DFT results

1. CoPt3 in C2/m: PBEsol energy of formation -0.03 eV per atom
2. Ac4N2Se3 in C2/m: AM05 mean electron mass 0.59 electron masses
3. Nb4V2CN in P-3m1: PBEsol density of states within about 0.2 eV of the Fermi level 1.124 states/eV per atom, spin polarisation near the Fermi level -0.92 %, largest spin moment on one atom 0.543 μB
4. Sn3TeS3Se2 in Cm: TPSS (remark: doubtful: the gap is so narrow that the bands may be crossed or inverted) calculated band gap 0.08 eV
5. YNiAuZn in R3m, +0.75% (0001) biaxial strain: r2SCAN lowest optical phonon at the zone centre (negative if imaginary) 89.44 cm⁻¹
6. ZrNbV2Ge2 in P4mm: LDA (VWN) calculated band gap 0.00 eV
7. InGa2Al3As6 in P3m1, +3% (0001) biaxial strain: DD-r²SCANH calculated band gap 1.12 eV
8. Ba2ZnIn3 in Cm: PBEsol (remark: without LO-TO splitting) top optical phonon 140 cm⁻¹
9. InAlAsBi in P2221, fixed InAlAsSb cell: PBEsol lowest optical phonon at the zone centre (negative if imaginary) 15.29 cm⁻¹
10. Y2Sc3In2N7 in R3m: optB86b-vdW (remark: doubtful: it includes the strain energy of another functional's geometry) energy of formation -1.41 eV per atom
11. AlN in Fm-3m: LDA calculated smallest direct gap 6.207 eV [observed: AlN (F-43m): smallest direct gap = 5.93 eV (film, spectroscopic ellipsometry)]
12. chalcopyrite CuBS2: r²SCAN+D3(BJ) (remark: without LO-TO splitting) top optical phonon 665 cm⁻¹
13. AlB2-type CrB2, applied [1-100]–[11-20] shear of +1.5%: LAK density of states within about 0.2 eV of the Fermi level 0.301 states/eV per atom, mean Fermi velocity 4.352 10⁵ m/s, spin polarisation near the Fermi level 55.11 %, largest spin moment on one atom 2.318 μB, energy relative to the unstrained cell 1.532 meV/atom, shear stress 4.035 GPa [observed: unstrained CrB2 (hexagonal C32 (AlB2-type), P6/mmm): ordered moment = 0.5 μB (single crystal, for Cr, neutron scattering)]
14. Pd4AuIn in C2/m: r2SCAN shortest distance from In to its first shell of neighbours 2.806 Å, longest distance from In to its first shell of neighbours 2.887 Å
15. Cd2HgZnTe4 in P3m1, +2.25% shear strain between [0001] and [11-20]: Stillinger-Weber (force field) energy relative to the unstrained cell 0.810 meV/atom, shear stress 0.357 GPa
16. CsKTl2O2 in Cm: PBEsol static permittivity 10.8
17. Ti3VC2Sn2 in P3m1: r2SCAN resistivity from phonons at 300 K (in the basal plane) 17.13 μΩ cm, resistivity from phonons at 300 K (along c) 73.17 μΩ cm, electron-phonon coupling constant λ 0.375, electrons' mean free path at 300 K 6.429 nm
18. WTiSe3Te in P3m1, -4.5% (0001) biaxial strain: rev-vdW-DF2 volume 21.4 Å³ per atom
19. Pd3B in P6322: PBEsol energy of formation -0.26 eV per atom
20. Zn2ZrN2 in P-3m1: HSE06 calculated band gap 0.00 eV
21. LuIrSi3 in I4mm: r2SCAN volume 16.6 Å³ per atom
22. LaAg2Al2 in I4/mmm, +0.75% (110) biaxial strain: PBEsol calculated band gap 0.00 eV
23. NaAlSnTe2Se2 in C2: r2SCAN static permittivity 8.9
24. Ag4TeSe in P4mm: HSE06 calculated band gap 1.74 eV